rSCAN gives half-Heusler TaIrGe an E_form of -0.69 eV per atom.

optB88-vdW gives Sc₂Ag₃ in I4/mmm (remark: doubtful: it includes the strain energy of another functional's geometry) an E_form of -0.31 eV per atom.

HSE06 predicts that Cd₂PbS₂Te in Imm2 has an E_form of -0.58 eV per atom.

PBEsol predicts that TiRhPtAu in Pmmm has an E_form of -0.65 eV per atom.

r²SCAN+SOC gives Y₂N in R3̄m an E_form of -1.24 eV per atom.

r²SCAN predicts that CaZn2S2Te in P3m1 has an E_form of -1.13 eV per atom.

PET-OMat-S (machine-learned potential) predicts that Ca₃YLu₂Rh₆ in Cmmm has an E_form of -0.65 eV per atom.

r²SCAN+SOC gives Ta₂VMo₂ in R3̄m an E_form of -0.09 eV per atom.

HSE06+D3(BJ) predicts that InAlTeS₂ in Cm has an E_form of -0.69 eV per atom.

PBEsol predicts that CaIrNiP₂ in I4̄m2 has an E_form of -0.85 eV per atom.

r²SCAN gives RbK₂NaCl₄ in P2/m an E_form of -2.16 eV per atom.

r²SCAN predicts that RbLi₂TeF in P4/mmm has an E_form of -1.62 eV per atom.

PBEsol+D3(BJ) predicts that NaAgTe in Cmme (remark: doubtful: it relaxed to a cell whose proportions differ from the given one's by over 8%) has an E_form of -0.24 eV per atom.

r²SCAN+rVV10 predicts that hexagonal Ge₂Bi₂Te₅ in P3̄m1 has an E_form of -0.15 eV per atom. When it is measured, the formation enthalpy is -210 kJ/mol (powder, 298 K, EMF of concentration cells).

LDA predicts that AuCuIn₄ in P4/mmm has an E_form of -0.17 eV per atom.

PBEsol predicts that Y₂Rh₄Al₃Ga in Amm2 has an E_form of -0.83 eV per atom.

r²SCAN predicts that W₂ZnO₄ in Fd3̄m has an E_form of -1.35 eV per atom.

SCAN+rVV10 gives Sr₂PtCu in R3m an E_form of -0.55 eV per atom.

PBEsol predicts that Ti2CN4 in P-3m1 has an E_form of -0.97 eV per atom.

optB86b-vdW predicts that BaAu in P6₃/mmc (remark: doubtful: it includes the strain energy of another functional's geometry) has an E_form of -0.64 eV per atom.

HSE06 predicts that NbB2 in P63/mmc has an E_form of -0.74 eV per atom. When NbB2 (P6/mmm) is measured, the formation enthalpy is -198 kJ/mol (298 K, calorimetry).

MACE-MPA-0 (machine-learned potential) predicts that LiAgCaPbBr6 in R3 has an E_form of -1.40 eV per atom.

PBEsol predicts that Al₄PAs₂Sb in P4̄2m has an E_form of -0.35 eV per atom.

HSE06 gives Nb₃VCN₂ in Immm an E_form of -0.92 eV per atom.

PBEsol gives Ga₄P₂AsSb in Pmm2 an E_form of -0.27 eV per atom.

HSE06 predicts that SrZn₄ in I4/mmm has an E_form of -0.12 eV per atom.

RPA@r²SCAN predicts that half-Heusler TiCoAs has an E_form of -0.83 eV per atom.

TM predicts that TaPt in Cmcm has an E_form of -0.52 eV per atom.

r²SCAN predicts that MgGa2Se2STe in P1 has an E_form of -0.88 eV per atom.

SCAN+rVV10 gives Y₃AgAl₅ in P6̄2m an E_form of -0.58 eV per atom.

r²SCAN predicts that MoGeAs in P4/nmm has an E_form of -0.03 eV per atom.

GAM predicts that NiAgGaAl in F4̄3m has an E_form of -0.22 eV per atom.